Computed values

Task: estimate the HSE06@PBE result for monoclinic Ga2S3 in Cc.
Answer: theoretical band gap 2.7 eV
In the lab, Ga2S3 (Cc) shows an optical gap of 3.44 eV (α, monoclinic).

Q: What does GGA-PBE give for CrB-type NiB?
A: The density of states within about 0.2 eV of the Fermi level is 0.284 states/eV per atom and the mean Fermi velocity is 4.769 10⁵ m/s.

Q: What does GGA-PBE give for a (0001)-oriented film of Ni (about 8 Å thick, with Pd for the outermost Ni)?
A: The density of states within about 0.2 eV of the Fermi level is 1.289 states/eV per atom, the spin polarisation near the Fermi level is -68.47 % and the largest spin moment on one atom is 0.800 μB.

Q: What does PW91 give for body-centered cubic W?
A: The density of states within about 0.4 eV of the Fermi level is 0.486 states/eV per atom.

Task: estimate the GGA-PBEsol result for PdSe in P4_2/m.
Answer: volume 19 Å³ per atom
Experiment gives PdSe (P42/mbc) a volume of 19.50 Å³/atom (153 K, diffraction).

Q: What does PBE+D3(BJ) give for the (0001) surface of beta-Si3N4 in P63/m (4.4 Å film)?
A: The surface energy is 3.2 J/m².
As measured, Si3N4 (phase not stated) has a mean surface energy of 1.8 J/m² (powder, clean, not oxidised).

Task: estimate the LAK result for half-Heusler ScAuSn in F-43m.
Answer: theoretical smallest direct gap 1.590 eV

Task: estimate the GGA-PBE result for a neutral silicon monovacancy (site 1 of 2) in Ge2Si in P3m1 (24-atom cell).
Answer: theoretical gap between filled and empty levels 0.000 eV

Task: estimate the GGA-PBE result for the (11-20) surface of Pb3GeSn2 in P3m1 (7.1 Å film).
Answer: ionization potential 4.1 eV

Q: What does GGA-PBE give for Sc2ZnO4 in R3m (remark: doubtful)?
A: The hole mass (harmonic mean over directions) is 2.465 m_e.

Task: estimate the GGA-PBE result for ordered In0.5Ga0.5AlO3 in R32.
Answer: formation energy -2.3 eV per atom

Task: estimate the GGA-PBE result for WCoP (001) in Pnma (10.0 Å film).
Answer: work function 4.3 eV

Task: estimate the GGA-PBE result for a bismuth substitutional on selenium (next to 2 Hf and 1 Ta) in a sheet of TaHfSe4 (12.5% Bi) (remark: doubtful).
Answer: work function 4.8 eV

Q: What does PBE+D3(BJ) give for BaCO3 (001) in Pnma (4.4 Å film)?
A: The electron affinity is 0.9 eV.

Task: estimate the MACE-MPA-0 (machine-learned potential) result for Ga2NP in Pmn2_1.
Answer: formation energy -0.2 eV per atom

Task: estimate the r2SCAN meta-GGA result for ordered Ga0.6Al0.4As0.2Sb0.8 in Imm2.
Answer: hole mass (harmonic mean over directions) 0.121 m_e

Q: What does GGA-PBE give for an aluminum substitutional on silicon (next to 3 Hf, 4 Si and 1 Ti) in ordered Hf0.5Ti0.5Si2 in C2/m (4.17% Al)?
A: The lattice constant a is 14.10 Å, the lattice constant b is 3.631 Å, the lattice constant c is 7.253 Å, the mean distance from the doped site to its 8 nearest neighbours is 2.698 Å and the change in volume per atom is 0.407 %.

Task: estimate the DFT-LDA result for In2AlScO6 in Cm (remark: doubtful: the cell and its end members may not have kept one structure).
Answer: energy of mixing from ScAl3O6 and ScIn3O6 in the Cm structure 55.19 meV/atom

Q: What does r2SCAN+rVV10+SOC give for WNbS4 in Cm (remark: doubtful: it includes the strain energy of another functional's geometry)?
A: The formation energy is -1.1 eV per atom.

Task: estimate the SCAN result for the (010) surface of Ga2AlPAs2 in Cm (4.0 Å film) (remark: doubtful: it includes the strain energy of another functional's geometry).
Answer: surface energy 0.7 J/m²

Q: What does PET-MAD-S 1.6 (machine-learned potential) give for GeBi2Te4 in R-3m (remark: doubtful: it includes the strain energy of another functional's geometry)?
A: The formation energy is -0.2 eV per atom.
As measured, it has a formation enthalpy of -149.8 kJ/mol (powder, 298 K, EMF of concentration cells).

Q: What does GGA-PBE give for O substituting for N (site 5 of 8) in SiGe5N8 in Pm (1 in 16)?
A: The lattice constant a is 8.058 Å, the lattice constant b is 3.092 Å, the lattice constant c is 8.096 Å, the mean distance from the doped site to its 3 nearest neighbours is 1.924 Å and the change in volume per atom is 1.810 %.

Q: What does SevenNet-0 (machine-learned potential) give for PdMgO2 (10-10) in R-3m (3.5 Å film)?
A: The surface energy is 0.8 J/m².

Q: What does DFT-LDA give for TaTiGe2 (010) in Amm2 (6.0 Å film)?
A: The surface energy is 1.9 J/m².